rVV10 run on GaAlB2N4 in Pmm2, no. 25 finished: enthalpy of formation = -0.69 eV atom⁻¹
r²SCAN+rVV10 run on MoReC2Se2 in P2/m, no. 10 finished: density of states N(E) averaged over approximately EF ± 0.2 eV = 0.361 states/eV per atom
DFT (PBEsol) run on Bi3AsSeSTe4, nanosheet finished: mean NN distance = 2.865 angstrom, thickness between the outermost atoms = 7.355 angstrom, a-axis lattice constant = 4.140 angstrom, cell parameter along the b axis = 7.221 angstrom, average distance from the As site to its 6 nearest neighbors = 2.815 angstrom
PET-OMat-S (machine-learned potential) run on Zr5AgSb3 in P6_3/mcm, no. 193 finished: volume = 21.6 Å^3/atom
bond-order (force field) run on Cd4SeTe3 in P3m1, no. 156, biaxial ε∥ = +2%, (0001) plane finished: energy difference ΔE with respect to the unstrained lattice = 5.820 meV atom⁻¹, average in-plane normal stress (+ tensile, − compressive) = 1.415 GPa
AM05 run on TiSiO4 in F-43m, no. 216 finished: νH = 0.396, longitudinal acoustic velocity (polycrystalline average) = 8.936 km s⁻¹, aggregate shear-wave velocity VS = 3.703 km s⁻¹, Debye temperature ΘD from the average sound velocity = 453.9 K
MACE-MPA-0 (machine-learned potential) run on HfSiO4 in P6_3mc, no. 186 finished: volume = 23.4 Å^3/atom [lab value: HfSiO4 (I41/amd): volume 10.73 Å³/atom (diffraction)]
HSE06@PBE run on Ga2AlSbAs2 in Cm, no. 8, biaxial ε∥ = +1%, (001) plane finished: calculated VBM–CBM gap = 1.19 eV
DFT (PBE) run on In4PAs3 in Pmm2, no. 25, biaxial ε∥ = +2.4%, (001) plane finished: energy difference ΔE with respect to the unstrained lattice = 6.766 meV atom⁻¹, average in-plane normal stress (+ tensile, − compressive) = 1.587 GPa
DFT-LDA run on TlInNP in R3m, no. 160, under 1.5 GPa finished: volume = 20.4 Å^3/atom
r2SCAN meta-GGA run on NbO2 in Pa-3, no. 205 finished: enthalpy of formation = -2.55 eV atom⁻¹ [lab value: NbO2 (I41/a): formation enthalpy -799.3 kJ/mol (298 K)]
DFT (PBE) run on NiSnNb2O8 in C2/m (remark: doubtful) finished: effective mass of electrons = 5.60 mₑ
DFT (PBE) run on PbAl2SnO6 in P4/mmm, no. 123, under 1.5 GPa (remark: doubtful) finished: density of states N(E) averaged over approximately EF ± 0.2 eV = 0.193 states/eV per atom
DFT (PBE) run on Hf2Nb3N5 in R-3m, no. 166 finished: enthalpy of formation = -1.25 eV atom⁻¹
PBE+D3(BJ) run on Bi2Sr2MgCu2O8 in I4/mmm, no. 139 finished: volume = 13.8 Å^3/atom
DFT (PBEsol) run on Sc2InGaN4 in P2/m, no. 10 finished: volume = 11.1 Å^3/atom
GLLB-SC run on beta-NaS in P63/mmc, +2% biaxial strain in the (0001) plane finished: effective mass of electrons = 0.65 mₑ
DFT (PBEsol) run on CsSrCl3 in Cmcm, -0.75% biaxial strain in the (100) plane finished: calculated smallest direct gap = 5.341 eV
PET-OMat-S (machine-learned potential) run on MnCoTe2S2 in Pm (remark: without LO-TO splitting) finished: maximum zone-center phonon frequency (no LO-TO splitting) = 338 cm⁻¹
DFT (PBEsol) run on Cd2SSe in P-4m2, no. 115 finished: arithmetic mean of the Voigt and Reuss shear moduli = 14.55 GPa, polycrystalline Young's modulus (Hill) = 40.48 GPa, elastic stiffness c11 = 87.81 GPa, elastic stiffness c12 = 41.23 GPa, elastic stiffness c13 = 57.06 GPa
vdW-DF-cx run on MoCrTe4 in P-6m2, +1.5% shear strain between [11-20] and [1-100] finished: calculated VBM–CBM gap = 0.00 eV
r2SCAN meta-GGA run on defect chalcopyrite CdIn2Te4 in I-4, no. 82, uniaxially strained by +1.6% along [001] finished: static dielectric constant κ = 11.4
r²SCAN+D4 run on rock-salt LuTe in Fm-3m finished: density of states N(E) averaged over approximately EF ± 0.2 eV = 0.526 states/eV per atom, Fermi-surface average of vF = 8.518 10⁵ m/s
r2SCAN meta-GGA run on Sn2Ge2Se2TeS in Pm (remark: doubtful: it includes the strain energy of another functional's geometry) finished: enthalpy of formation = -0.24 eV atom⁻¹
GW (G0W0 from PBEsol) run on GaN, biaxial ε∥ = -2%, (0001) plane finished: calculated VBM–CBM gap = 3.27 eV [lab value: unstrained GaN (hexagonal, P63mc): band gap 3.4 eV]
DFT (PBEsol) run on zircon-type LuPO4 in I41/amd (remark: without LO-TO splitting) finished: maximum zone-center phonon frequency (no LO-TO splitting) = 1041 cm⁻¹ [lab value: highest zone-centre phonon 1069 cm⁻¹ (single crystal, polarized micro-Raman at room temperature)]
DFT (PBE) run on Mg3ZnO4 in C2/m, no. 12, biaxial ε∥ = +1.5%, (001) plane finished: a-axis lattice constant = 10.16 angstrom, cell parameter along the b axis = 3.068 angstrom, unit cell dimension c = 5.189 angstrom, density = 4.229 g/cm³, mean NN distance = 2.110 angstrom, distance from magnesium to the closest atom in its first coordination shell = 2.100 angstrom
DFT (PBE) run on Sr2BiTaO6 in P4/mmm, no. 123, under 6 GPa finished: volume = 14.9 Å^3/atom
r²SCAN+rVV10 run on InAlO3 in R3m, no. 160, biaxial ε∥ = -3%, (11-20) plane finished: energy difference ΔE with respect to the unstrained lattice = 20.30 meV atom⁻¹, average in-plane normal stress (+ tensile, − compressive) = -9.581 GPa
PET-OMat-S (machine-learned potential) run on Mg2AgGe in F-43m, no. 216 (remark: without LO-TO splitting) finished: maximum zone-center phonon frequency (no LO-TO splitting) = 233 cm⁻¹
DFT-LDA run on Mg3NF3 in Pm-3m finished: enthalpy of formation = -2.72 eV atom⁻¹
DFT (PBE) run on β-Fe2PO5 in I4_1/amd, no. 141 (remark: doubtful: it includes the strain energy of another functional's geometry) finished: enthalpy of formation = -1.67 eV atom⁻¹